Calculated properties

Crystal & Symmetry & Case & Method & Remark & Result & measured \\
\hline
H$_6$OsTh & R-3m & +2% isotropic strain within the (10-10) plane & r2SCAN meta-GGA & - & lowest optical phonon at the zone centre (negative if imaginary) 53.53 cm⁻¹; mean electronic relative permittivity 8.111; long-wavelength refractive index (mean over directions) 2.848 & - \\
HfN$_3$TiV & P3m1 & - & DFT (PBEsol) & - & bulk modulus 294 GPa & - \\
Ba$_2$Br$_2$HgO$_2$ & C2/m & +1.2% axial strain in the [001] direction & HSE06+BSE & - & binding energy of the lowest direct exciton 1.323 eV; energy of the lowest bright exciton 4.534 eV; refractive index at 589 nm with excitons 2.083 & - \\
In$_5$Sr & P6/mmm & - & AM05 & - & calculated band gap 0.00 eV & - \\
L21 AlFe$_2$Ta & - & - & DFT (PBEsol) & - & volume 12.5 Å³ per atom & - \\
Al$_2$InN$_7$Y$_4$ & R3m & - & DFT (PBEsol) & without LO-TO splitting & highest zone-center phonon 643 cm⁻¹ & - \\
LiNbO3-type zinc metastannate & R3c & +1% isotropic strain within the (11-20) plane & DFT (PBEsol) & - & energy relative to the unstrained cell 1.961 meV/atom; mean in-plane stress, positive in tension 2.751 GPa & - \\
Ga4AlBN6 & R3 & at 2 GPa & HSE06 hybrid DFT & - & volume 10.0 Å³ per atom & - \\
AgBa$_2$LiP$_2$ & C2/m & - & r2SCAN meta-GGA & - & formation energy -1.00 eV per atom & - \\
ordered Hg$_{0.5}$Zn$_{0.5}$Se & P3m1 & - & PET-OMAD-S (machine-learned potential) & - & volume 25.5 Å³ per atom & - \\
MnP-type tungsten phosphide & Pnma & +1% axial strain in the [100] direction & r2SCAN meta-GGA & - & volume 14.6 Å³ per atom & unstrained WP (Pnma): volume 14.39 Å³/atom (diffraction) \\
Hf6TeSe3 & Amm2 & +1.5% biaxial strain in the (001) plane, other dimensions held & r²SCAN+D3(BJ) & without LO-TO splitting & highest zone-center phonon 202 cm⁻¹ & - \\